KZnBe3F9 (P-6c2): theory against experiment

Volume. Calculations give 12.85 Å³/atom with DFT (r2SCAN), 12.66 Å³/atom with r2SCAN0 and 12.66 Å³/atom with r2SCAN+rVV10. Measurements give 12.90 Å³/atom (diffraction).